Formula, Space group, System, Method, Result, expt.
NbVMoO8 (niobium vanadium molybdenum oxide), Cm, -, PBEsol, cell volume per atom 13 Å³/atom, -
MoB2 (molybdenum diboride), P63/mmc, pressure: 8 GPa, PW91, cell volume per atom 9 Å³/atom, MoB2 (P6/mmm) at ambient pressure: volume 8.36 Å³/atom (diffraction)
W2S3Se, -, "sheet, -2% biaxial strain in its plane", PBE, average nearest-neighbor distance 2.426 Å; vertical distance between the top and bottom atoms 3.349 Å; minimum distance from W to its nearest neighbors 2.401 Å; maximum first-shell bond length around tungsten 2.536 Å, -
InAlO3 (indium aluminum oxide), P63/mmc, -, PBE, calculated E_g 2.4 eV, -